Simulation summary

Within DFT-HSE06, cubic AlP is found to have a calculated electronic band gap of 2.3 eV. When it is measured, the band gap is 2.42 eV (zincblende, 300 K, indirect).

Within DFT-PBEsol, ilmenite ZnSnO₃ is found to have a calculated electronic band gap of 1.4 eV. In the lab, it shows an optical gap of 3.7 eV (at an unstated temperature, by optical absorption).

In₂AlSbAs₂ [#44] was studied in WC (remark: doubtful: the gap is so narrow that the bands may be crossed or inverted), where its calculated electronic band gap equals 0.1 eV.

In3P2As [P3m1] was studied in DFT-r2SCAN, where its calculated electronic band gap equals 0.6 eV.

ordered Ge₀.₅Si₄.₅C [#8] ((010) plane strained biaxially by -3%) was studied in DFT-r2SCAN, where its calculated electronic band gap equals 0.0 eV.

ZrSiO₄ [#13] was studied in r2SCAN+D3(BJ)-ATM, where its calculated electronic band gap equals 4.0 eV. As measured, ZrSiO4 (I41/amd) has a band gap of 7.1 eV (estimate from synchrotron-excited luminescence spectra).

Within LAK, ScInY₂O₆ [#146] is found to have a calculated electronic band gap of 4.7 eV.

ordered Cd₀.₅Zn₀.₅Se [#160] was studied in HSE06@PBE, where its calculated electronic band gap equals 1.4 eV. Experimentally, Cd0.5Zn0.5Se (alloy, F-43m) has a band gap of 2.1 eV (experimental value quoted from Adachi's 2009 compilation).

Within PBE+D3, Bi₆Te₅Se [#156] ((0001) plane strained biaxially by -2%) (remark: doubtful: the k-points may have missed a band edge, or a crossing of bands) is found to have a calculated electronic band gap of 0.2 eV.

Within DFT-PBEsol, Pb2HgSn2Te5 [P4mm] is found to have a calculated electronic band gap of 0.0 eV.

SnPbGeSiO₈ [#3] was studied in HSEsol, where its calculated electronic band gap equals 2.5 eV.

NbWGeSi₃ [#8] was studied in LAK, where its calculated electronic band gap equals 0.0 eV.

Within mBJ, KAs [#19] (3 GPa) is found to have a calculated electronic band gap of 1.5 eV.

Within HSEsol, cubic perovskite PbSnO₃ is found to have a calculated electronic band gap of 3.0 eV. Experimentally, PbSnO3 (Fd-3m) has a band gap of 2.8 eV (powder, UV-vis diffuse reflectance).

Within HSE06@PBE, SrAl₂ZrO₆ [#155] (4 GPa) is found to have a calculated electronic band gap of 5.6 eV.

Within DFT-r2SCAN, a sheet of VSnSe4 (+1.6% biaxial strain in its plane) is found to have a calculated electronic band gap of 0.0 eV.